First-principles data

| Formula | Space group | System | lab value | Theory | Remark | Total magnetic moment per atom [μB per atom] |
|---|---|---|---|---|---|---|
| Na2ReCl6 | Fm-3m | - | - | WC | - | 0.3 |
| MnPS3 | C2/m | - | - | SCAN | not the ground state | 1.0 |
| K3SbFe2O6 | C2/m, no. 12 | - | - | PBE+U | - | 0.0 |
| CoAuCu intermetallic | P3m1, no. 156 | at 5 GPa | - | PW91 | - | 0.0 |
| TaNbMo2Ir4Si4 | Pm, no. 6 | -2.4% biaxial strain in the (001) plane | - | DFT-PBE | - | 0.1 |
| Fe3Co intermetallic | Cmmm, no. 65 | +1.5% uniaxial strain along [001], other dimensions held | unstrained Fe0.75Co0.25 (alloy, Im-3m): saturation moment per atom = 2.45 μB (magnetization) | DFT (LDA) | - | 2.0 |
| MnAgBr2 | R3m | - | - | DFT-PBE | - | 1.0 |
| MoVTe4 | P-6m2 | +1.5% biaxial strain in the (0001) plane | - | rev-vdW-DF2 | - | 0.1 |
| manganese cadmium sulfide Mn5CdS | P4/mmm, no. 123 | on the lattice of Mn5CdSe | - | DFT-PBEsol | - | 0.0 |
| Eu2InAl3 intermetallic | R-3m, no. 166 | - | - | SCAN | - | 2.4 |
| NaEuTl2 intermetallic | P4/mmm, no. 123 | - | - | DFT-PBEsol | - | 1.8 |
| W2CoNi intermetallic | P4/mmm, no. 123 | - | - | WC | not the ground state | 0.1 |
| lead vanadium oxide PbVO3 | P4mm, no. 99 | spins alternating (100) planes | - | DFT-PBEsol | - | 0.0 |
| CeLaTe6 | - | sheet, -0.5% biaxial strain in its plane | - | DFT-PBEsol | doubtful | 0.1 |
| VTeSe | - | 2D sheet, on the lattice of NbTeSe | - | DFT-PBE | - | 0.3 |
| BaCuNiF7 | C2 | - | - | PBE+U | - | 0.0 |
| layered perovskite potassium tetrafluoronickelate(II) | - | - | - | vdW-DF-cx | - | 0.3 |
| dicalcium ruthenate | I4/mmm, no. 139 | - | - | DFT-PBE | - | 0.0 |
| indium vanadium telluride InVTe4 | P21/m, no. 11 | spins ferromagnetic | - | LAK | - | 0.2 |
| strontium ruthenium zirconium oxide SrRu2ZrO6 | Fm-3m, no. 225 | - | - | DFT-PBEsol | - | 0.2 |
| MnPtPd2Fe4 intermetallic | Pmmm, no. 47 | - | - | DFT-PBE | - | 2.0 |
| chromium molybdenum carbide CrMoC2 | R-3m, no. 166 | - | - | DFT-PBE | - | 0.4 |
| SrCaZrRuO6 | Pmmm | - | - | DFT (r2SCAN) | doubtful | 0.2 |
| Cr2PbGeI2 | - | 2D sheet | - | DFT-PBE | - | 1.4 |
| cadmium manganese zinc telluride CdMn2ZnTe4 | R3m, no. 160 | - | - | PW91 | - | 1.2 |
| manganese aluminum boride Mn20Al3B6 | Fm-3m, no. 225 | - | - | DFT-PBE | - | 0.7 |
| NiFe intermetallic | Imma, no. 74 | - | Fe0.5Ni0.5 (alloy, Fm-3m): saturation moment per atom = 1.69 μB (experimental value quoted from Swartzendruber et al.) | DFT-PBEsol | - | 1.6 |
| cubic SrRuO3 | Pm-3m | - | SrRuO3 (GdFeO3-type orthorhombic perovskite, Pnma): saturation moment per atom = 0.32 μB (approximate) | LAK | - | 0.4 |
| BaMnO3 | P63mc | - | - | LDA+U | not the ground state | 0.6 |
| iron(II) oxide | I-4m2, no. 119 | - | - | r2SCAN+rVV10 | - | 0.0 |
| magnesium iron oxide MgFeO3 | R-3, no. 148 | +1% biaxial strain in the (0001) plane | - | DFT-PBE | - | 0.4 |
| Sr2NiMoO6 | Fm-3m | at 4.5 GPa | - | r2SCAN+rVV10 | - | 0.2 |